Simulation summary

When AgIn in P4/mmm (+1% (100) biaxial strain) is calculated with PET-OMat-S (machine-learned potential), the V/N is 21.2 Å³ per atom.
We ran GFN1-xTB (tight binding) on Al5P4As in I-4 and found that its V/N is 21.4 Å³ per atom.
We ran GGA-PBEsol on Hf3Zr3O2 in C2 (+2% (001) biaxial strain) and found that its V/N is 17.5 Å³ per atom.
When Ru2Rh3CoAl6 in Pmmm (under uniaxial strain of -3% in the [001] direction) is calculated with r²SCAN, the V/N is 12.7 Å³ per atom.
When TaNbO5 in P2/m is calculated with MACE-MPA-0 (machine-learned potential), the V/N is 12.9 Å³ per atom.
When ThFe2 in Fd-3m is calculated with r²SCAN, the V/N is 17.4 Å³ per atom. In the lab, ThFe2 (I4/mmm) shows a volume of 26.69 Å³/atom (diffraction).
When PbTiO3 in Imma is calculated with GGA-PBE, the V/N is 12.5 Å³ per atom. In the lab, PbTiO3 (P4mm) shows a volume of 12.63 Å³/atom (diffraction).
We ran GGA-PBE on InGaO3 in R-3 and found that its V/N is 11.5 Å³ per atom. Experimentally, InGaO3 (P63/mmc) has a volume of 11.42 Å³/atom (diffraction).
When NaFeO2 in R-3m (under uniaxial strain of +0.8% in the [0001] direction) is calculated with LDA, the V/N is 9.0 Å³ per atom. When unstrained NaFeO2 (Pna21) is measured, the volume is 13.60 Å³/atom (diffraction).
We ran MACE-MPA-0 (machine-learned potential) on B2 NiAl in Pm-3m (+0.75% (001) biaxial strain) and found that its V/N is 12.1 Å³ per atom. Measurements on unstrained NiAl (Pm-3m) find a volume of 11.96 Å³/atom (diffraction).
We ran CHGNet 0.3.0 (machine-learned potential) on Zn2SeS in P-4m2 and found that its V/N is 21.8 Å³ per atom.
We ran PBEsol+U on Ta3VO10 in Pm (P = 6 GPa) and found that its V/N is 12.5 Å³ per atom.
We ran LAK on Co2RuSi in Fm-3m (remark: doubtful) and found that its V/N is 12.5 Å³ per atom.
When BaYCuCoO5 in P4mm (under uniaxial strain of +1% in the [100] direction) is calculated with CHGNet 0.3.0 (machine-learned potential), the V/N is 13.2 Å³ per atom.
We ran GGA-PBE on ScTaO4 in Cmmm and found that its V/N is 12.2 Å³ per atom.
When CoRh2CuAl8 in Cmmm (-2% (100) biaxial strain) is calculated with CHGNet 0.3.0 (machine-learned potential), the V/N is 15.8 Å³ per atom.
When NiSi in F-43m is calculated with LDA, the V/N is 16.1 Å³ per atom. In the lab, NiSi (Pnma) shows a volume of 12.09 Å³/atom (diffraction).
We ran SevenNet-l3i5 (machine-learned potential) on CuBiO2 in P4mm and found that its V/N is 14.7 Å³ per atom.
We ran r2SCAN+rVV10 on Ni2Sb2S3Se3 in R3 and found that its V/N is 21.6 Å³ per atom.
We ran GGA-PBE on WTeO6 in P4/mmm (at 3 GPa) and found that its V/N is 14.1 Å³ per atom.
When Sc5AlN6 in C2/m (under uniaxial strain of +1.5% in the [100] direction) is calculated with PET-OMAD-S+D3(BJ) (machine-learned potential), the V/N is 10.5 Å³ per atom.
When V4C2AsCl in P-6m2 is calculated with r²SCAN, the V/N is 12.1 Å³ per atom.
We ran revTPSS on L12 PtCu3 (P = 5 GPa) and found that its V/N is 12.1 Å³ per atom.
When Ta2W3Ge2Si8 in Fmm2 (+2% biaxial strain in the (001) plane) is calculated with GGA-PBEsol, the V/N is 14.5 Å³ per atom.
We ran GGA-PBEsol on Nb6PbGe in P-6m2 and found that its V/N is 17.8 Å³ per atom.
When PdNi3GeSi3 in Pm (+2% biaxial strain in the (100) plane) is calculated with PET-OMAD-S (machine-learned potential), the V/N is 13.1 Å³ per atom.
When trigonal Se in P3221 (-0.8% biaxial strain in the (10-10) plane) is calculated with vdW-DF-cx, the V/N is 24.1 Å³ per atom. Experimentally, unstrained Se (P3121) has a volume of 26.10 Å³/atom (diffraction).
When B20 OsSi is calculated with MACE-MPA-0 (machine-learned potential), the V/N is 13.5 Å³ per atom. In the lab, OsSi (P213) shows a volume of 13.22 Å³/atom (diffraction).
When InF3 in Pm-3m (-1% (110) biaxial strain) is calculated with GGA-PBE, the V/N is 18.2 Å³ per atom. Experimentally, unstrained InF3 (R-3c) has a volume of 15.19 Å³/atom (diffraction).
We ran MACE-MPA-0 (machine-learned potential) on C14 Laves phase TiFe2 in P63/mmc and found that its V/N is 12.9 Å³ per atom. Experiment gives it a volume of 12.89 Å³/atom (diffraction).
When wurtzite InSb is calculated with r2SCAN+D3(BJ), the V/N is 34.7 Å³ per atom. Experimentally, InSb (F-43m) has a volume of 33.85 Å³/atom (diffraction).
When Ge3SeTe2 in P-3m1 is calculated with PET-OMat-S (machine-learned potential), the V/N is 25.6 Å³ per atom.